Computed values

## cinnabar-phase HgSe
DFT-LDA results
cell volume per atom: 22 Å³ per atom
experiment: HgSe (F-43m): volume = 27.98 Å³/atom (diffraction)

## InScN2 [P4/mmm, #123]
PET-MAD-S 1.6 (machine-learned potential) results
remark: without LO-TO splitting
maximum zone-center phonon frequency (no LO-TO splitting): 518 cm⁻¹

## LiCdF3 [Pm-3m, #221]
BLYP results
E_form: -2.3 eV atom⁻¹

## Ni6GaSn [P-6m2]
SevenNet-l3i5 (machine-learned potential) results
E_form: -0.2 eV atom⁻¹

## Hf4S7Se [P3m1, #156]
DFT-LDA results
remark: doubtful: it includes the strain energy of another functional's geometry
E_form: -1.7 eV atom⁻¹

## KScCo2O6 [P4/mmm, #123]
AM05 results
electronic DOS in a window of about ±0.2 eV centered on the Fermi energy: 0.580 states/eV per atom
spin polarization near the Fermi level: -2.94 %
largest on-site spin moment: 0.870 μ_B

## In6P5As [C222], -2.4% biaxial strain in the (001) plane
GFN1-xTB (tight binding) results
wavenumber of the lowest-lying optical phonon at the Brillouin zone centre (negative if imaginary): 39.62 cm⁻¹

## Ge3Si3N8 [C2], -1% biaxial strain in the (100) plane
DFT (PBEsol) results
unit-cell edge length a: 9.373 angstrom
unit-cell edge length b: 6.572 angstrom
unit-cell parameter c: 6.511 angstrom
density: 4.754 g/cm3
mean NN distance: 1.758 angstrom
minimum distance from Si to its nearest neighbors: 1.728 angstrom